Simulation summary

YNbN2O [Pmc21], (010) surface, 12.3 Å film by HSE06 => ionization potential 5.75 eV
tetragonal SrCa2Al [P4/mmm] by LDA => elastic constant C13 22.02 GPa, elastic constant C33 34.14 GPa, elastic constant C44 18.31 GPa, Poisson's ratio (Hill average) 0.272, longitudinal speed of sound in a polycrystal 4.252 km/s, transverse speed of sound in a polycrystal 2.379 km/s
MgPd4As2 [P1], neutral As vacancy (site 4 of 4), 28-atom cell, from the pure elements by vdW-DF3-opt1 (remark: doubtful: it includes the strain energy of another functional's geometry) => formation energy 1.16 eV
tetragonal ordered Hf0.75Zr0.25O2 [I-42m] by PBEsol+U => volume 11.0 Å³/atom
tetragonal dilithium peroxide (LiO) [P42/mnm], substitutional sodium on the lithium site, 1/16 substitution by HSE06 => computed widest gap near the Fermi level 5.392 eV, computed gap between filled and empty levels 5.392 eV [measured: undoped LiO (P63/mmc): optical gap 3.0 eV (powder, 295 K, UV/Vis diffuse reflectance)]
cubic Ba2ScIrO6 [Fm-3m], neutral oxygen vacancy defect, 30-atom supercell by r²SCAN => mean outward shift of the defect site's first shell of neighbours 0.053 Å, largest shift of a host atom 0.139 Å
hexagonal Ti6Bi2P(10-10) surface [P-62m], 12.5 Å thick film by HSE06 (remark: doubtful: it includes the strain energy of another functional's geometry) => surface energy 1.20 J/m2
rhombohedral Ba2Pd6GaAs(10-10) surface [R-3m], 7.6 Å thick film by PBEsol => surface energy 0.97 J/m2
trigonal Pd2InS3 [P-3m1], substitutional phosphorus on the sulfur site, 1/18 substitution by r²SCAN => density of states within about 0.4 eV of the Fermi level 0.365 states/eV per atom
TaMoCuAl8 [Cm], neutral Al vacancy (next to 8 Al, 2 Cu and 2 Ta), 33-atom cell, from the pure elements by r2SCAN-L (remark: doubtful: it includes the strain energy of another functional's geometry) => formation energy 1.53 eV
tetragonal Sc2RuNi(110) surface [P4/mmm], 9.0 Å thick film by BEEF-vdW (remark: doubtful: it includes the strain energy of another functional's geometry) => surface energy 1.79 J/m2
monoclinic Sc6GeS5(010) surface [C2/m], 5.5 Å thick film by HSE06 => density of states within about 0.2 eV of the Fermi level 0.299 states/eV per atom
orthorhombic MgZn2S2Se(100) surface [Imm2], 5.8 Å thick film by BEEF-vdW => ionization potential 6.06 eV
tetragonal TaWAu(100) surface [P4/nmm], 8.2 Å thick film by SCAN+rVV10 => work function 4.39 eV
Ta3Ir5 [Cmmm], neutral Ta vacancy (next to 8 Ir and 4 Ta), 32-atom cell, Ir-rich by BEEF-vdW (remark: doubtful: it includes the strain energy of another functional's geometry) => formation energy 0.65 eV
HfZr2TiS8 [Pm], sheet, 1 layer by r2SCAN+D3(BJ) => cleavage energy 0.35 J/m2
HfNiAuAl [P-3m1], Zr substituting for Hf, 1 in 8 by r²SCAN => lattice constant a 4.243 Å, lattice constant c 8.346 Å, mean distance from the doped site to its nearest neighbour 2.535 Å, change in volume per atom 0.196 %
tetragonal NbVMo6 [P4/mmm], substitutional zirconium on the niobium site, 1/4 substitution by PBEsol => density of states within about 0.4 eV of the Fermi level 0.576 states/eV per atom
tetragonal NiPd2Cd4 [I4/mmm] by PET-OMat-S (machine-learned potential) => formation energy -0.21 eV/atom
tetragonal NbAu4 [I4/m] by r²SCAN => volume 17.4 Å³/atom
orthorhombic ordered InP0.25As0.75(010) surface [Pmn21], 17.1 Å thick film by HSE06 => surface energy 0.53 J/m2
YZnPS [R-3m], sheet, 1 layer by HSE06+D3 => computed band gap 1.92 eV
monoclinic AuSn2 [C2/c] by rev-vdW-DF2 => density of states within about 0.4 eV of the Fermi level 0.440 states/eV per atom
YZrBi [I4/mmm] by optB86b-vdW (remark: doubtful: it includes the strain energy of another functional's geometry) => formation energy -0.61 eV/atom
BaCoSe2O8 [C2/m] by r²SCAN => magnetic moment 0.25 μB/atom
Cd2ZnSe3 [P3m1] by r2SCAN+rVV10 => volume 26.3 Å³/atom
orthorhombic strontium orthogermanate (Sr2GeO4) [Fddd], (010) slab, 10.4 Å thick film by HSE06 => surface energy 0.95 J/m2
tetragonal Zr3Ni4Bi2Sb2 [I-42m] by SevenNet-0 (machine-learned potential) => volume 21.2 Å³/atom
Ga2AlN2P [Imm2], (100) surface, 5.1 Å film by PBEsol+D3(BJ) => computed smallest direct gap 1.475 eV
trigonal CaAu2AgAl2 [P-3m1] by TM => density of states within about 0.2 eV of the Fermi level 0.361 states/eV per atom
Ge6Si5C [Pm] by LDA => density of states within about 0.4 eV of the Fermi level 0.072 states/eV per atom
trigonal zinc monoxide (ZnO) [P3m1], substitutional silver on the zinc site, 1/18 substitution by optB88-vdW => net spin moment of the cell 0.997 μB, largest spin moment on one atom 0.272 μB